compound	space group	measured	functional	remark	result
MoSeTe	Cm	-	PET-OMAD-S+D3(BJ) (machine-learned potential)	-	isotropic shear modulus μ (Hill approximation) 42.77 GPa; Hill-averaged Young's modulus 106.3 GPa; Poisson's ratio (Voigt–Reuss–Hill average) 0.243
C2SiW	P3m1	-	PET-OMAD-S (machine-learned potential)	-	isotropic shear modulus μ (Hill approximation) 80.23 GPa; Hill-averaged Young's modulus 215.2 GPa; second-order elastic constant C11 339.3 GPa; second-order elastic constant C12 138.3 GPa; second-order elastic constant C13 163.0 GPa; second-order elastic constant C33 451.2 GPa
BaClNaO6Sr	F-43m	-	DFT-PBEsol	-	isotropic shear modulus μ (Hill approximation) 55.15 GPa; Hill-averaged Young's modulus 139.4 GPa; maximum phonon frequency at Γ (simulation cell) 655.3 cm⁻¹; mixing energy relative to NaSr2O6Cl and NaBa2O6Cl in the Fm-3m structure 12.68 meV per atom
Co3GeSi2Ti3	P-6	-	PET-OMat-S (machine-learned potential)	-	isotropic shear modulus μ (Hill approximation) 87.89 GPa; Hill-averaged Young's modulus 225.5 GPa; maximum phonon frequency at Γ (simulation cell) 408.1 cm⁻¹; mixing energy relative to TiCoGe and TiCoSi in the P31m structure -6.970 meV per atom; Poisson's ratio (Voigt–Reuss–Hill average) 0.283; isotropic aggregate VP 6.806 km/s
TiMoC	I-4m2	-	SevenNet-0 (machine-learned potential)	-	isotropic shear modulus μ (Hill approximation) 97.26 GPa; Hill-averaged Young's modulus 250.8 GPa; second-order elastic constant C11 455.2 GPa; second-order elastic constant C12 102.2 GPa; second-order elastic constant C13 108.0 GPa; second-order elastic constant C33 280.2 GPa
Nb2ZrTiO8 (niobium zirconium titanium oxide)	I4/mmm	-	MACE-MPA-0 (machine-learned potential)	-	isotropic shear modulus μ (Hill approximation) 68.87 GPa; Hill-averaged Young's modulus 189.5 GPa; maximum phonon frequency at Γ (simulation cell) 633.1 cm⁻¹
As2Ga6P3Sb	C2	-	PET-OMAD-S (machine-learned potential)	-	isotropic shear modulus μ (Hill approximation) 39.57 GPa; Hill-averaged Young's modulus 99.40 GPa; maximum phonon frequency at Γ (simulation cell) 343.7 cm⁻¹; mixing energy relative to Ga2PSb and Ga2PAs in the P-4m2 structure 3.509 meV per atom; Poisson's ratio (Voigt–Reuss–Hill average) 0.256; Vickers hardness predicted by an empirical model 5.976 GPa
Rb2Sn4Cl5Br5	Cm	-	PET-OMat-S (machine-learned potential)	-	isotropic shear modulus μ (Hill approximation) 3.70 GPa; Hill-averaged Young's modulus 9.32 GPa; maximum phonon frequency at Γ (simulation cell) 233.4 cm⁻¹; Poisson's ratio (Voigt–Reuss–Hill average) 0.261; isotropic aggregate VP 1.749 km/s; transverse wave speed cT in a polycrystalline solid 0.994 km/s
Ti2TaMo3	Cmmm	-	EAM (force field)	-	isotropic shear modulus μ (Hill approximation) 79.19 GPa; Hill-averaged Young's modulus 208.2 GPa
cubic F3KMn	-	shear modulus = 32.5 GPa (VRH average of elastic constants of Aleksandrov et al.), C11 = 115.3 GPa (perovskite, 293 K, sound velocity), C12 = 39.7 GPa (perovskite, 293 K, sound velocity), C44 = 27.27 GPa (perovskite, 293 K, sound velocity), Poisson's ratio = 0.294 (cubic perovskite, 298 K, Hill average of single-crystal elastic constants, ultrasonic pulse)	PET-OMat-S+D3(BJ) (machine-learned potential)	-	isotropic shear modulus μ (Hill approximation) 29.53 GPa; Hill-averaged Young's modulus 76.89 GPa; second-order elastic constant C11 119.8 GPa; second-order elastic constant C12 37.10 GPa; second-order elastic constant C44 23.50 GPa; Poisson's ratio (Voigt–Reuss–Hill average) 0.302
Pd6SiGe2	P-6	-	PET-OMat-S (machine-learned potential)	-	isotropic shear modulus μ (Hill approximation) 41.66 GPa; Hill-averaged Young's modulus 114.4 GPa; maximum phonon frequency at Γ (simulation cell) 302.5 cm⁻¹; mixing energy relative to Pd2Ge and Pd2Si in the P-62m structure 6.942 meV per atom
LaLuY2O6 (lanthanum lutetium yttrium oxide)	Cm	-	MACE-MPA-0+D3(BJ) (machine-learned potential)	-	isotropic shear modulus μ (Hill approximation) 46.75 GPa; Hill-averaged Young's modulus 125.5 GPa; maximum phonon frequency at Γ (simulation cell) 577.6 cm⁻¹; Poisson's ratio (Voigt–Reuss–Hill average) 0.342; isotropic aggregate VP 5.280 km/s; transverse wave speed cT in a polycrystalline solid 2.587 km/s
K4Ag2SbBi	Amm2	-	PET-MAD-S 1.6 (machine-learned potential)	-	isotropic shear modulus μ (Hill approximation) 7.51 GPa; Hill-averaged Young's modulus 19.68 GPa
cubic perovskite CsHgF3	Pm-3m	-	DFT-PBE	-	isotropic shear modulus μ (Hill approximation) 16.65 GPa; Hill-averaged Young's modulus 44.88 GPa; second-order elastic constant C11 80.44 GPa; second-order elastic constant C12 33.69 GPa; second-order elastic constant C44 13.23 GPa
MgSc3Ag4	Im-3m	-	DFT-PBE	-	isotropic shear modulus μ (Hill approximation) 28.11 GPa; Hill-averaged Young's modulus 75.00 GPa; maximum phonon frequency at Γ (simulation cell) 212.4 cm⁻¹; mixing energy relative to ScAg and MgAg in the Pm-3m structure 22.48 meV per atom; Poisson's ratio (Voigt–Reuss–Hill average) 0.334; isotropic aggregate VP 4.287 km/s
CdHgTe2	P-4m2	-	DFT (LDA)	doubtful	isotropic shear modulus μ (Hill approximation) 12.18 GPa; Hill-averaged Young's modulus 33.65 GPa; Poisson's ratio (Voigt–Reuss–Hill average) 0.381; isotropic aggregate VP 2.975 km/s; transverse wave speed cT in a polycrystalline solid 1.304 km/s; elastic Debye temperature θD 136.8 K
In3AlGa2N6 (indium aluminum gallium nitride)	Cm	-	GFN1-xTB (tight binding)	-	isotropic shear modulus μ (Hill approximation) 37.77 GPa; Hill-averaged Young's modulus 98.69 GPa; maximum phonon frequency at Γ (simulation cell) 494.8 cm⁻¹
3C-CSi	-	shear modulus = 192 GPa (zinc blende (3C, beta), quoted earlier experiment), Young's modulus = 450 GPa (polycrystal, CVD, average of commercial grades), Poisson's ratio = 0.16 (beta, ceramic, sintered, about 93% dense), longitudinal speed of sound = 11.2 km/s (cubic), Debye temperature = 1200 K (3C); CSi (phase not stated): transverse speed of sound = 7.27 km/s	DFT-PBEsol	-	isotropic shear modulus μ (Hill approximation) 185.4 GPa; Hill-averaged Young's modulus 435.4 GPa; Poisson's ratio (Voigt–Reuss–Hill average) 0.174; isotropic aggregate VP 12.11 km/s; transverse wave speed cT in a polycrystalline solid 7.609 km/s; elastic Debye temperature θD 1143 K
LaThW2B8 (lanthanum thorium tungsten boride)	Amm2	-	PET-MAD-S 1.6 (machine-learned potential)	-	isotropic shear modulus μ (Hill approximation) 175.4 GPa; Hill-averaged Young's modulus 407.7 GPa; maximum phonon frequency at Γ (simulation cell) 840.1 cm⁻¹; mixing energy relative to ThWB4 and LaWB4 in the Cmmm structure -5.093 meV per atom; Poisson's ratio (Voigt–Reuss–Hill average) 0.162; isotropic aggregate VP 6.557 km/s
InAl3O6 (indium aluminum oxide)	R3	-	DFT-PBEsol	-	isotropic shear modulus μ (Hill approximation) 116.0 GPa; Hill-averaged Young's modulus 294.6 GPa; second-order elastic constant C11 406.4 GPa; second-order elastic constant C12 160.4 GPa; second-order elastic constant C13 111.2 GPa; second-order elastic constant C33 355.3 GPa
AlAs2In2Sb	Imm2	-	PET-OMAD-S+D3(BJ) (machine-learned potential)	-	isotropic shear modulus μ (Hill approximation) 25.10 GPa; Hill-averaged Young's modulus 65.65 GPa; Poisson's ratio (Voigt–Reuss–Hill average) 0.308; Vickers hardness predicted by an empirical model 3.790 GPa; isotropic aggregate VP 4.123 km/s; transverse wave speed cT in a polycrystalline solid 2.172 km/s
intermetallic Fe2Ni3	R-3m	-	MACE-MPA-0 (machine-learned potential)	-	isotropic shear modulus μ (Hill approximation) 71.62 GPa; Hill-averaged Young's modulus 189.7 GPa; Poisson's ratio (Voigt–Reuss–Hill average) 0.325
Hf2SSe5Zr	Cm	-	PBE+D3(BJ)	-	isotropic shear modulus μ (Hill approximation) 26.77 GPa; Hill-averaged Young's modulus 64.52 GPa; maximum phonon frequency at Γ (simulation cell) 290.0 cm⁻¹; mixing energy relative to Hf3SSe5 and Zr3SSe5 in the Cm structure -0.746 meV per atom; Poisson's ratio (Voigt–Reuss–Hill average) 0.205
Al6AsP5	P31m	-	GFN1-xTB (tight binding)	-	isotropic shear modulus μ (Hill approximation) 36.04 GPa; Hill-averaged Young's modulus 92.14 GPa; maximum phonon frequency at Γ (simulation cell) 387.5 cm⁻¹; mixing energy relative to AlP and AlAs in the P63mc structure -16.72 meV per atom